DFT results

| Compound | Space group | System | Functional | Remark | Calculated energy gap [eV] | experimental value |
|---|---|---|---|---|---|---|
| cesium bromide CsBr$_2$ | No. 12 | - | DFT (PBEsol) | - | 2.01 | - |
| HoCu2Si2 | I4/mmm | - | hybrid DFT (HSE06) | - | 0.00 | - |
| lanthanum aluminum silicide La$_3$Al$_3$Si | No. 44 | - | DFT (PBEsol) | - | 0.00 | - |
| UOS | P4/nmm | (100) surface, 3.7 Å film | hybrid DFT (HSE06) | doubtful | 2.37 | - |
| CoAg$_3$Cu$_2$ intermetallic | No. 156 | (11-20) slab, film 6.8 angstroms in thickness | BEEF-vdW | - | 0.00 | - |
| magnesium zinc sulfide MgZn$_2$S$_3$ | No. 44 | (0 1 0) slab, film 17.4 angstroms in thickness | DFT (PBEsol) | - | 2.55 | - |
| ordered AlSiTe$_{0.75}$Se$_{0.25}$ | No. 6 | - | DFT (LDA) | - | 0.85 | - |
| Ta$_8$W intermetallic | No. 139 | (1 0 0) slab, film 14.7 angstroms in thickness | hybrid DFT (HSE06) | - | 0.00 | - |
| ordered Cd$_{0.4}$Hg$_{0.6}$S$_{0.2}$Te$_{0.8}$ | No. 8 | - | r²SCAN+D4 | - | 0.00 | - |
| Hf$_2$IrPd intermetallic | No. 63 | - | DFT (r2SCAN) | - | 0.00 | - |
| iridium germanide IrGe | No. 62 | (1 0 0) slab, film 13.9 angstroms in thickness | hybrid DFT (HSE06) | - | 0.00 | bulk IrGe (Pnma): band gap 0 eV (a metal, no gap) |
| Ti4RhAg | - | (110) film, about 8 Å thick, with Ir for the outermost Rh | hybrid DFT (HSE06) | - | 0.00 | - |